YInTeO6 (space group P321)
functional: r2SCAN meta-GGA
atomic volume: 13 Å3/atom

LiPb2Br5 (space group Pbam)
functional: r2SCAN+rVV10
atomic volume: 28 Å3/atom

K2Au2S3 (space group Cmcm)
functional: r2SCAN+rVV10
atomic volume: 26 Å3/atom

AgHg(CO3)F (space group P-6)
functional: r2SCAN meta-GGA
atomic volume: 14 Å3/atom

CsAu3 (space group R-3m)
functional: r2SCAN meta-GGA
atomic volume: 31 Å3/atom

Li2HgGeO4 (space group I-42m)
functional: DFT (PBEsol)
atomic volume: 12 Å3/atom

Sc6IrAlSn (space group P-6)
functional: r2SCAN meta-GGA
atomic volume: 22 Å3/atom

MoTeS (space group P63mc)
functional: HSE06+D3
atomic volume: 19 Å3/atom

monoclinic sodium metathioantimonite (space group C2/c)
functional: r2SCAN meta-GGA
atomic volume: 24 Å3/atom
experimental value: NaSbS2 (P-1): volume = 23.95 Å³/atom (diffraction)

BiSb(PO4)2 (space group Pm)
functional: r2SCAN meta-GGA
atomic volume: 14 Å3/atom

Ca2NiCd (space group Cmcm)
functional: r2SCAN meta-GGA
atomic volume: 26 Å3/atom

dilithium tungstate-IV
functional: r2SCAN+rVV10
atomic volume: 10 Å3/atom
experimental value: volume = 10.36 Å³/atom (diffraction)